rock salt AgCl by PBE+D3 → volume 20.9 Å³/atom; vs measured: volume 21.33 Å³/atom (diffraction)
AuCl₃ [P2₁/c, No. 14] by DFT-HSE06 → calculated least direct gap 2.85 eV
wurtzite InN [P63mc] by BLYP (remark: without LO-TO splitting) → highest zone-center phonon frequency 518 cm-1; vs measured: InN (F-43m): highest zone-centre phonon 457 cm⁻¹ (film, Raman scattering)
Cs2HgSn3S8 [P212121] by PBE0 → lattice constant a 7.833 Å, lattice constant b 13.408 Å, lattice constant c 18.103 Å; vs measured: a = 7.667, b = 12.341, c = 17.901 Å (293 K, diffraction, on the paper's own axes)